DFT results

revPBE run on Sc2AlN3 in I4/mmm, +4.5% uniaxial deformation along [001] finished: volume = 11.1 Å3/atom
Tersoff (force field) run on ZnO in F-43m, under 2 GPa finished: volume = 11.6 Å3/atom; vs lab value: ZnO (P63mc) at ambient pressure: volume 11.80 Å³/atom (diffraction)